{"compound": "GaAlAsSb", "space_group": "R3m", "method": "MACE-MPA-0 (machine-learned potential)", "atomic volume [A^3/atom]": 26}
{"compound": "fluorite MgF2", "method": "SevenNet-0 (machine-learned potential)", "atomic volume [A^3/atom]": 10, "measured": "MgF2 (P42/mnm): volume 10.73 Å³/atom (diffraction)"}
{"compound": "Ti3Ta5C4", "space_group": "P3m1", "method": "DFT-r2SCAN", "atomic volume [A^3/atom]": 13}
{"compound": "B1 AlN", "system": "-3% (001) biaxial strain", "method": "DFT-PBEsol", "atomic volume [A^3/atom]": 8, "measured": "unstrained AlN (P63mc): volume 10.43 Å³/atom (diffraction)"}
{"compound": "Hf2WVO8", "space_group": "Cmmm", "method": "PET-OMat-S (machine-learned potential)", "atomic volume [A^3/atom]": 12}
{"compound": "beta-cristobalite SiO2", "space_group": "I-42d", "method": "PBE+D3(BJ)", "atomic volume [A^3/atom]": 15, "measured": "SiO2 (P3221): volume 12.56 Å³/atom (298 K, diffraction)"}
{"compound": "cubic SrSi2", "system": "+0.75% (001) biaxial strain", "method": "DFT-PBEsol", "atomic volume [A^3/atom]": 23, "measured": "unstrained SrSi2 (P4132): volume 23.26 Å³/atom (diffraction)"}
{"compound": "Si2CGe", "space_group": "P3m1", "method": "DFT-PBE", "atomic volume [A^3/atom]": 16}
{"compound": "YAlN2", "space_group": "R-3m", "method": "rev-vdW-DF2", "atomic volume [A^3/atom]": 12}
{"compound": "SbNi6PO12", "space_group": "F-43m", "method": "PBE+U", "atomic volume [A^3/atom]": 10}
{"compound": "AlB2N3", "space_group": "P-6m2", "system": "under 2 GPa pressure", "method": "PBEsol+D3(BJ)", "atomic volume [A^3/atom]": 10}
{"compound": "TaMoO4", "space_group": "P21/c", "method": "DFT-PBE", "atomic volume [A^3/atom]": 11}